Simulation summary

| Crystal | Symmetry | System | Theory | Remark | Result | lab value |
|---|---|---|---|---|---|---|
| Cd2SSe | P-4m2 | Cl substituting for S, under +3% of biaxial strain in the (001) plane, 1 in 8 | PBE+D3(BJ) | - | calculated maximum gap around the Fermi energy 0.701 eV; calculated energy gap between occupied and unoccupied states 0.000 eV | - |
| spinel CdGa2O4 | Fd-3m | neutral Cd-on-Ga antisite, 28-atom cell | LDA | doubtful: the moment doesn't fit the electron count, so bands are partly filled on this k-mesh | calculated maximum gap around the Fermi energy 1.236 eV; calculated energy gap between occupied and unoccupied states 0.000 eV | undoped CdGa2O4 (Fd-3m): band gap 3.5 eV (powder, diffuse reflectance) |
| R-phase BiFeO$_3$ | - | - | HSE03 | - | calculated maximum gap around the Fermi energy 3.379 eV; calculated energy gap between occupied and unoccupied states 3.379 eV; highest spin magnetic moment among all atomic sites 3.928 Bohr magnetons | ordered moment 4.11 μB (rhombohedrally distorted perovskite, single crystal, for Fe) |
| ScGe$_2$NbO$_8$ | No. 82 | $\mathrm{Sb_{Ge}}$ defect (site 1 of 2), on 1 of 4 sublattice sites | r²SCANh | - | calculated maximum gap around the Fermi energy 2.501 eV; calculated energy gap between occupied and unoccupied states 0.000 eV | - |
| GaIn$_2$P$_2$As | No. 156 | $\mathrm{V_{P}}^{0}$ defect (next to 1 Ga and 3 In), 24 atoms per supercell | HSE06 | - | calculated maximum gap around the Fermi energy 0.509 eV; calculated energy gap between occupied and unoccupied states 0.000 eV | - |
| InGa$_3$Al$_2$N$_6$ | No. 156 | - | PBE+D3(BJ) | - | calculated maximum gap around the Fermi energy 1.159 eV; calculated energy gap between occupied and unoccupied states 1.159 eV | - |
| Ga$_2$AlAs$_3$ | No. 8 | $\mathrm{S_{As}}$ defect (site 5 of 6), 4.17% S doping | PBE+D3 | - | calculated maximum gap around the Fermi energy 0.736 eV; calculated energy gap between occupied and unoccupied states 0.000 eV | - |
| GeSi5N8 | Pm | C substituting for N (site 1 of 8), 1 in 16 | HSE06@PBE | - | calculated maximum gap around the Fermi energy 2.094 eV; calculated energy gap between occupied and unoccupied states 1.704 eV; total spin magnetic moment of the cell 1 Bohr magnetons; highest spin magnetic moment among all atomic sites 0.232 Bohr magnetons | - |
| Cd$_3$S$_2$Se | No. 8 | $\mathrm{V_{Se}}^{0}$ defect (site 2 of 2), 36 atoms per supercell | HSE03 | - | calculated maximum gap around the Fermi energy 2.304 eV; calculated energy gap between occupied and unoccupied states 2.304 eV | - |
| Au2SnS3 | Cc | neutral S vacancy (site 1 of 3), 36-atom cell | HSE06 | - | calculated maximum gap around the Fermi energy 1.756 eV; calculated energy gap between occupied and unoccupied states 1.756 eV | - |
| ordered Mg$_{0.5}$Zn$_{0.5}$O | No. 12 | - | HSE06+D3(BJ) | - | calculated maximum gap around the Fermi energy 4.054 eV; calculated energy gap between occupied and unoccupied states 4.054 eV | Mg0.5Zn0.5O (alloy): band gap 4.5 eV (film) |
| Na6PbO5 | I4mm | - | r²SCAN | - | calculated maximum gap around the Fermi energy 1.615 eV; calculated energy gap between occupied and unoccupied states 1.540 eV | - |
| Pb$_2$ZrTiO$_6$ | No. 25 | - | HSEsol | - | calculated maximum gap around the Fermi energy 3.338 eV; calculated energy gap between occupied and unoccupied states 3.338 eV | - |
| Ba3Sc2S6 | Fmmm | Sr substituting for Ba (13-fold site), 1 in 9 | PBEsol | - | calculated maximum gap around the Fermi energy 0.959 eV; calculated energy gap between occupied and unoccupied states 0.959 eV | - |
| WSSe | No. 187 | $\mathrm{S_{W}}^{0}$ defect (next to 6 S), 24 atoms per supercell | B3LYP | doubtful | calculated maximum gap around the Fermi energy 1.101 eV | WSSe (P3m1): optical gap 1.84 eV (film, 1 layer, photoluminescence band centre) |
| 3C-SiC | - | $\mathrm{Sn_{Si}}$ defect, on 1 of 27 sublattice sites | GFN1-xTB (tight binding) | - | calculated maximum gap around the Fermi energy 1.917 eV; calculated energy gap between occupied and unoccupied states 1.917 eV | undoped SiC (3C, F-43m): band gap 2.2 eV (bulk) |
| SnGe9Si2 | P3m1 | neutral Ge-on-Si antisite (site 1 of 2), 36-atom cell | PBE0 | doubtful | calculated maximum gap around the Fermi energy 0.583 eV; calculated energy gap between occupied and unoccupied states 0.583 eV | - |
| alpha-quartz SiO2 | P3121 | neutral Li interstitial, 27-atom cell | MS2 | - | calculated maximum gap around the Fermi energy 5.740 eV; calculated energy gap between occupied and unoccupied states 0.000 eV | undoped SiO2 (quartz, P3121): band gap 9.0 eV (approximate) |
| TiNiSn | No. 119 | $\mathrm{Au_{Ni}}$ defect, 1-in-8 doping, with +0.75% equibiaxial strain parallel to (001) | PBE | - | calculated maximum gap around the Fermi energy 0.307 eV; calculated energy gap between occupied and unoccupied states 0.000 eV | - |
| Zn3Al2SnO8 | Cm | - | r²SCAN | - | calculated maximum gap around the Fermi energy 2.347 eV; calculated energy gap between occupied and unoccupied states 2.347 eV | - |
| orthorhombic ordered Ba0.5Sr0.5HfO3 | No. 65 | Hf-site Fe, 25% Fe doping | r²SCANh | doubtful | calculated maximum gap around the Fermi energy 1.199 eV | - |
| GeSi$_2$ | No. 12 | $\mathrm{H_{i}}^{0}$ defect, 36 atoms per supercell | GFN1-xTB (tight binding) | - | calculated maximum gap around the Fermi energy 0.245 eV; calculated energy gap between occupied and unoccupied states 0.000 eV | - |
| AlVC2 | P63mc | Si substituting for Al, 1 in 8 | LDA | - | calculated maximum gap around the Fermi energy 0.456 eV; calculated energy gap between occupied and unoccupied states 0.000 eV | - |
| TiSn$_3$O$_8$ | No. 65 | $\mathrm{V_{Sn}}^{0}$ defect (site 2 of 2), 24 atoms per supercell | PBEsol | - | calculated maximum gap around the Fermi energy 2.404 eV; calculated energy gap between occupied and unoccupied states 0.000 eV | - |